At the SevenNet-l3i5+D3(BJ) (machine-learned potential) level, B2NP (space group P-6m2) (remark: doubtful: it relaxed to a cell whose proportions differ from the given one's by over 8%) shows an elastic modulus C44 of 4.43 GPa. According to PBEsol, BaMnO3 (space group P6_3mc) (biaxially strained by +0.75% in the (0001) plane) has a unit-cell edge length a of 5.683 Å, a cell parameter along the c axis of 4.862 Å, a theoretical density of 5.868 g/cm3, an average nearest-neighbor distance ⟨d_NN⟩ of 2.085 Å, a minimum first-shell distance around Ba of 2.839 Å and a longest Ba–X distance (X = first-shell neighbor) of 3.590 Å. Experimentally, unstrained BaMnO3 (P63mc) has a = 5.7, c = 4.816 Å (powder X-ray diffraction). Experimentally, unstrained BaMnO3 (α, BaNiO3 type, P63mc) has a density of 6.06 g/cm³ (pycnometry). According to PBE, O6SnSr2Zr (space group I4/m) (remark: doubtful) has a hole effective mass m_h* harmonically averaged over directions of 2.356 m_0. At the PW91 level, Al3GaN6Sc2 (space group P3m1) shows an average volume per atom of 10 Å³/atom. At the PBE level, Cr3Fe3Sn2 (space group P-6m2) (+1% uniaxial strain parallel to [0001]) shows a magnetic moment of 0.9 μB per atom. According to Stillinger-Weber (force field), cubic CdTe (+1% uniaxial strain parallel to [001]) has an energy difference ΔE with respect to the unstrained lattice of 0.346 meV atom⁻¹ and a σ (uniaxial, tension positive) of 0.324 GPa. At the PBE+D3(BJ) level, LaOI (space group P4/nmm) (remark: without LO-TO splitting) shows an ω_max(Γ) of 446 cm^-1. At the bond-order (force field) level, Cd2Te3Zn (space group Cmc2_1) (biaxially strained by +2% in the (010) plane) shows an energy difference ΔE with respect to the unstrained lattice of 5.792 meV atom⁻¹ and an average of the two in-plane principal stresses (tension taken as positive) of 1.444 GPa.